First-principles data

antifluorite K2O; hybrid DFT (HSE06); calculated band gap: 3.13 eV
Ca2Zn3Se5 (No. 160); DFT-PBEsol; ΔHf: -1.02 eV/atom
ZrCoZn (Imma); DFT (r2SCAN); ΔHf: -0.18 eV/atom
PNO (No. 145); SevenNet-l3i5 (machine-learned potential); ΔHf: -1.13 eV/atom [experimental value: PNO (alloy, I-42d): formation enthalpy = -371.7 kJ/mol (298 K, high-temperature solution calorimetry in sodium molybdate melt)]
MgZnO2 (No. 123), under an applied pressure of 5 GPa; hybrid DFT (HSE06); calculated band gap: 3.50 eV [experimental value: Mg0.5Zn0.5O (alloy): band gap = 4.5 eV (film, metastable solid solution)]
CaHfN2 (No. 122); DFT (r2SCAN); effective mass of electrons: 0.52 m_e
ScZnAlO4 (No. 160); DD-RSH-CAM; calculated minimum direct energy gap: 6.643 eV
CuIn2SnBi (No. 156); MACE-MPA-0 (machine-learned potential) (remark: without LO-TO splitting); maximum zone-center phonon frequency (no LO-TO splitting): 130 cm^-1
Ba3Hg2Cd2As4 (No. 164); DFT (r2SCAN); V/N: 29.3 Å³ per atom
GaAlAs2 (No. 25); hybrid DFT (HSE06); calculated minimum direct energy gap: 2.009 eV
TaNb3AsBi3 (No. 25), uniaxial strain ∥ [010]: +1.2%; DFT (r2SCAN); maximum first-shell bond length around tantalum: 2.855 Å; mean transverse normal strain: -0.486 %
ScCuCo2C (No. 123); DFT (r2SCAN) (remark: doubtful: the cells may be in different spin or electronic states, so their differences needn't come from the stated change); V/N: 11.3 Å³ per atom
Zn5AuCu2 (No. 139); MACE-MPA-0 (machine-learned potential); ΔHf: -0.09 eV/atom
Mg3HgTe4 (P-43m); PBEsol+D3 (remark: without LO-TO splitting); maximum zone-center phonon frequency (no LO-TO splitting): 280 cm^-1
ZnGeS3 (No. 148); DD-r2SCANH; calculated band gap: 2.19 eV
WSi2 (No. 181), with the lattice vectors of MnSi2; DFT (r2SCAN); lowest ω_opt(Γ) (< 0 if imaginary): 173.8 cm^-1
Ba3B2Sn3O12 (No. 189), with the lattice vectors of Ba3B2Ti3O12; hybrid DFT (HSE06); calculated minimum direct energy gap: 5.356 eV
Hf3BN2 (No. 71); DFT (r2SCAN); calculated band gap: 0.00 eV
AlB4N5 (No. 44); PET-OMat-S (machine-learned potential); ΔHf: -1.11 eV/atom
AlAsGeSe (P3m1); rVV10; ΔHf: -0.38 eV/atom
Ag3VTe4 (No. 215); TM; direction-averaged hole mass mh (harmonic mean): 0.429 m_e
H2HgF4 (No. 12), under an applied pressure of 3 GPa; r2SCAN+D3(BJ); V/N: 10.4 Å³ per atom
LaCo2Si (No. 166); DFT-PBEsol; θD from the mean sound velocity: 291.3 K
Rh2CuAl3 (No. 164); DFT-PBEsol; lowest ω_opt(Γ) (< 0 if imaginary): 108.5 cm^-1
MoIr2Si2 (No. 164); DFT-PBEsol; ρλ perpendicular to the c-axis: 7.832 10⁻¹⁶ Ω m²; ρ × λ parallel to the c axis: 10.60 10⁻¹⁶ Ω m²; Poisson's ratio from the Hill-averaged bulk and shear moduli: 0.364; longitudinal wave velocity of the polycrystalline aggregate: 5.188 km s⁻¹; S-wave velocity of the polycrystalline material: 2.396 km s⁻¹; θD from the mean sound velocity: 329.0 K
Ca2AlTaO6 (No. 225); DFT-PBEsol; ΔHf: -3.11 eV/atom
CuAu-ordered CuInS2; GW (G0W0 from HSE06); calculated band gap: 0.94 eV [experimental value: CuInS2 (chalcopyrite, I-42d): band gap = 1.5 eV (298 K)]
Zn3WN4 (No. 121); PET-OMat-S (machine-learned potential) (remark: without LO-TO splitting); maximum zone-center phonon frequency (no LO-TO splitting): 850 cm^-1
Ta2MnVPt4 (No. 65); PET-OMat-S (machine-learned potential); ΔHf: -0.58 eV/atom
Ba2AgO3 (No. 71); hybrid DFT (HSE06); ΔHf: -1.79 eV/atom
CuAl (Pmmm), on the lattice of PtAl; hybrid DFT (HSE06) (remark: doubtful); mean Fermi speed: 9.370 10⁵ m/s
BaCaZn2Cd2 (P-3m1); DFT (r2SCAN); density: 5.404 g cm⁻³; average distance from each atom to its closest neighbor: 3.005 Å; a: 4.809 Å; c-axis lattice parameter: 8.177 Å; average distance from the Cd site to its 3 nearest neighbors: 2.777 Å